## CsLiFeS2 in Cmme
r²SCAN results
theoretical widest gap near the Fermi level: 1.042 eV
theoretical gap between filled and empty levels: 1.042 eV

## monoclinic WO3 in P2_1/c
HSE results
theoretical widest gap near the Fermi level: 2.920 eV
theoretical gap between filled and empty levels: 2.920 eV
experiment: band gap = 2.8 eV (n-type)

## ordered Cd0.875Zn0.125Se0.125Te0.875 in R3m, point defect V_Te^{×} (site 6 of 7), cell size N_atoms = 48
HSEsol results
theoretical widest gap near the Fermi level: 1.408 eV
theoretical gap between filled and empty levels: 1.408 eV

## pyrite-type PbO2 in Pa-3, point defect Co_Pb, 1/8 substitution
HSE results
theoretical widest gap near the Fermi level: 0.448 eV
theoretical gap between filled and empty levels: 0.448 eV
experiment: undoped PbO2 (β, P42/mnm): optical gap = 1.7 eV

## Tl2InTiCl6 in R-3
r²SCAN results
theoretical widest gap near the Fermi level: 1.230 eV
theoretical gap between filled and empty levels: 0.598 eV

## NaSrLaBr6 in P3, point defect Br_i^{×}, cell size N_atoms = 27
HSE results
theoretical widest gap near the Fermi level: 2.675 eV
theoretical gap between filled and empty levels: 1.721 eV
net spin moment of the cell: 1 μB
largest spin moment on one atom: 0.546 μB

## Pb3Cd2S5 in C2/m, point defect Ga_Pb (site 1 of 2), 1/9 substitution
HSE results
theoretical widest gap near the Fermi level: 1.050 eV
theoretical gap between filled and empty levels: 0.000 eV

## wurtzite ZnSe, point defect Sn_Se, 1/18 substitution
HSE results
remark: doubtful: the run may have ended in a false, metastable or unconverged electronic or spin state
theoretical widest gap near the Fermi level: 0.781 eV
theoretical gap between filled and empty levels: 0.000 eV
net spin moment of the cell: 0.500 μB
largest spin moment on one atom: 0.145 μB
experiment: undoped ZnSe (wurtzite, P63mc): band gap = 2.8 eV

## PbHfO3 in R3m
PBEsol0 results
theoretical widest gap near the Fermi level: 4.730 eV
theoretical gap between filled and empty levels: 4.730 eV
experiment: PbHfO3 (perovskite, Pbam): band gap = 3.4 eV (optical measurement)

## ordered RbMg0.5Cd0.5F3 in Fm-3m
DD-PBE0 results
theoretical widest gap near the Fermi level: 10.46 eV
theoretical gap between filled and empty levels: 10.46 eV

## CaInAlF6 in P312, point defect H_i^{×}, cell size N_atoms = 27
HSE results
theoretical widest gap near the Fermi level: 2.136 eV
theoretical gap between filled and empty levels: 2.058 eV
net spin moment of the cell: 1 μB
largest spin moment on one atom: 0.217 μB

## ordered Ge0.125Si0.875 in P1
HSE results
theoretical widest gap near the Fermi level: 1.133 eV
theoretical gap between filled and empty levels: 1.133 eV

## Rb2SiS3 in C2/m, point defect Ge_Si, 1/6 substitution
r2SCAN+D3(BJ)-ATM results
theoretical widest gap near the Fermi level: 2.970 eV
theoretical gap between filled and empty levels: 2.970 eV

## AgNCO in P21/m, In substituting for Ag, 1 in 8
r2SCAN+rVV10 results
theoretical widest gap near the Fermi level: 2.901 eV
theoretical gap between filled and empty levels: 2.901 eV

## Mg2RuH4 in Cmcm
HSE results
theoretical widest gap near the Fermi level: 1.637 eV
theoretical gap between filled and empty levels: 1.637 eV

## Mg3Zn4O7 in R3, point defect V_O^{×} (site 3 of 3), cell size N_atoms = 28
mBJ results
theoretical widest gap near the Fermi level: 3.489 eV
theoretical gap between filled and empty levels: 3.489 eV